Computed values

ScPb2NbO6 (space group Amm2), -0.5% biaxial strain in the (001) plane by MS2 -> volume 14 Å³/atom
tetragonal chromium tantalate (CrTaO4) (space group I4_1md, No. 109), +0.8% biaxial strain in the (110) plane by CHGNet 0.3.0 (machine-learned potential) -> volume 11 Å³/atom
monoclinic cadmium tetraphosphide (CdP4) (space group P2_1/c, No. 14) by LDA -> volume 20 Å³/atom; vs expt.: volume 20.67 Å³/atom (diffraction)
rhombohedral Ni17SmTb (space group R3m, No. 160) by PBE -> volume 13 Å³/atom